DFT results

CHGNet 0.3.0+D3(BJ) (machine-learned potential) predicts that H4PbNCl3 (space group R3, #146) has a mean atomic volume of 19.1 Å3/atom.
PET-OMAD-S (machine-learned potential) gives Ta2RuRh (space group Fm-3m) a mean atomic volume of 15.6 Å3/atom.
DFT (PBEsol) predicts that TaPd2 (space group Immm) (-2.25% biaxial strain in the (100) plane) has a mean atomic volume of 15.0 Å3/atom. In experiments on unstrained TaPd2 (Immm), the volume is 15.36 Å³/atom (diffraction).
optPBE-vdW gives W2CuGa (space group Pmmm, #47) a mean atomic volume of 15.0 Å3/atom.
PET-OMAD-S (machine-learned potential) gives HfO2 (space group C2/m) a mean atomic volume of 14.3 Å3/atom. Experiment gives HfO2 (P21/c) a volume of 11.53 Å³/atom (diffraction).
DFT (PBEsol) predicts that CaMgSe2 (space group R-3m, #166) has a mean atomic volume of 22.7 Å3/atom.
r2SCAN meta-GGA predicts that LuSbS4 (space group C2/c, #15) has a mean atomic volume of 22.4 Å3/atom.
r2SCAN meta-GGA predicts that Cu2AlGaCl8 (space group C2, #5) has a mean atomic volume of 25.0 Å3/atom.
DFT (PBEsol) gives ordered HgSe0.8Te0.2 (space group R3m, #160) (+1.2% uniaxial strain along [0001]) a mean atomic volume of 30.1 Å3/atom.
DFT (PBEsol) gives Cd2Zn3S3Se2 (space group Imm2, #44) (+2% biaxial strain in the (010) plane) a mean atomic volume of 23.1 Å3/atom.
optB88-vdW gives Na2ScO6Cl (space group R-3, #148) a mean atomic volume of 10.3 Å3/atom.
r2SCAN+D3(BJ)-ATM gives InGa2Al2As5 (space group Imm2, #44) a mean atomic volume of 23.6 Å3/atom.
OFR2 gives YRhAgZn (space group F-43m, #216) a mean atomic volume of 17.6 Å3/atom.
PET-OMAD-S (machine-learned potential) gives AuGaS2 (space group Cc, #9) a mean atomic volume of 20.9 Å3/atom.
DFT (PBEsol) predicts that Mg3Zn3S2Te2Se2 (space group Cm, #8) has a mean atomic volume of 24.9 Å3/atom.
DFT (PBEsol) predicts that Nb2GaSb3 (space group P-4m2) has a mean atomic volume of 19.9 Å3/atom.
optB88-vdW predicts that Hf3Se4Te2 (space group C2/m, #12) has a mean atomic volume of 28.0 Å3/atom.
PET-OMat-S (machine-learned potential) gives Pt3Pd3Ag3In2Ga (space group Cmm2) a mean atomic volume of 16.8 Å3/atom.
r2SCAN+D3(BJ) predicts that HfTaZrSi6 (space group P2, #3) has a mean atomic volume of 15.3 Å3/atom.
HSE06 hybrid DFT predicts that Rh2Ga2Ge (space group P-3m1, #164) has a mean atomic volume of 15.4 Å3/atom.
PET-OMAD-S+D3(BJ) (machine-learned potential) predicts that K4Cu4SeS3 (space group Imm2, #44) (+1.2% biaxial strain in the (010) plane) has a mean atomic volume of 20.6 Å3/atom.
HSE06 hybrid DFT predicts that Cd2HgZn3O6 (space group P3m1, #156) has a mean atomic volume of 14.3 Å3/atom.
DFT (PBEsol) predicts that ordered CdSe0.2Te0.8 (space group I-4m2, #119) has a mean atomic volume of 32.9 Å3/atom.
PET-OMat-S (machine-learned potential) gives Ta3NbW2Ru2 (space group Pmm2, #25) a mean atomic volume of 16.6 Å3/atom.